At the r2SCAN+U+rVV10 level, (NH4)2Cu3(PO3F)4 (space group P21/c) shows a heat of formation of -1.68 eV atom⁻¹. At the r2SCAN+rVV10 level, Cs2LiGeCl5 (space group Cmc21) shows a heat of formation of -1.82 eV atom⁻¹. According to r²SCAN, Zn3Ga2Al3 (space group Cmcm) has a heat of formation of 0.10 eV atom⁻¹. At the r²SCAN level, W2CrFe3 (space group R-3m) shows a heat of formation of 0.20 eV atom⁻¹. At the r2SCAN+rVV10 level, RbCuHgCl4 (space group P2_1/m) shows a heat of formation of -1.21 eV atom⁻¹. At the r²SCAN level, CaY5S6 (space group C2/m) shows a heat of formation of -2.29 eV atom⁻¹. According to r2SCAN+rVV10, GaSn2Sb (space group I-42d) has a heat of formation of -0.02 eV atom⁻¹. According to r²SCAN, Li2TlIO6 (space group R3) has a heat of formation of -1.07 eV atom⁻¹. At the r²SCAN level, SrCa2WO6 (space group R3) shows a heat of formation of -2.98 eV atom⁻¹. According to r2SCAN+U, CoSb(PO4)2 (space group P-1) has a heat of formation of -2.05 eV atom⁻¹. At the r2SCAN+rVV10 level, La4PdPTe2 (space group P2/m) shows a heat of formation of -1.55 eV atom⁻¹. According to r2SCAN+rVV10, La6AsSe5 (space group C2/m) has a heat of formation of -2.23 eV atom⁻¹. At the r²SCAN level, NbPt9Cu2 (space group P4/mmm) shows a heat of formation of -0.34 eV atom⁻¹. When GeSe2 (P21/c) is measured, the formation enthalpy is -102 kJ/mol (by combustion calorimetry in fluorine). According to r2SCAN+rVV10, GeSe2 (germanium(IV) selenide) (space group Ibam) has a heat of formation of -0.26 eV atom⁻¹. According to r2SCAN+rVV10, Cs3Ag2CaBr9 (space group P-3m1) has a heat of formation of -1.45 eV atom⁻¹. According to r²SCAN, Cr4ZnGaN2 (space group P-6m2) has a heat of formation of -0.42 eV atom⁻¹. At the r²SCAN level, Mn2Pt9Zn (space group P4/mmm) shows a heat of formation of -0.47 eV atom⁻¹. At the r2SCAN+rVV10 level, Bi7Sb5 (space group Cm) shows a heat of formation of -0.01 eV atom⁻¹. At the r²SCAN level, Ca2RhPtZn (space group Imm2) shows a heat of formation of -0.74 eV atom⁻¹. At the r2SCAN+rVV10 level, FrTiSe2 (space group C2/c) shows a heat of formation of -1.44 eV atom⁻¹. At the r2SCAN+rVV10 level, La6GeSb5 (space group C2/m) shows a heat of formation of -1.37 eV atom⁻¹. At the r2SCAN+rVV10 level, C8H15ClN2O (space group P-1) shows a heat of formation of -0.23 eV atom⁻¹. According to r²SCAN, Mg14MnGa (space group Amm2) has a heat of formation of 0.01 eV atom⁻¹. According to r2SCAN+rVV10, C14H16O4 (space group P-1) has a heat of formation of -0.27 eV atom⁻¹. At the r²SCAN level, V3Fe (space group Pm-3n) shows a heat of formation of -0.07 eV atom⁻¹. At the r²SCAN level, Zn2GaAsO6 (space group C2/c) shows a heat of formation of -1.66 eV atom⁻¹. At the r²SCAN level, CsAlTiO4 (space group Imm2) shows a heat of formation of -3.06 eV atom⁻¹. According to r²SCAN, TmCo3P2 (space group Pmmn) has a heat of formation of -0.92 eV atom⁻¹. At the r²SCAN level, Sr2Pd4Ge3P (space group P-4m2) shows a heat of formation of -0.74 eV atom⁻¹. At the r²SCAN level, BaAu2Al3 (space group C2/m) shows a heat of formation of -0.57 eV atom⁻¹. According to r²SCAN, Ba3Pt2Zn2 (space group Immm) has a heat of formation of -0.63 eV atom⁻¹. At the r²SCAN level, Nb2Co3Ni3 (space group Pmmm) shows a heat of formation of -0.12 eV atom⁻¹.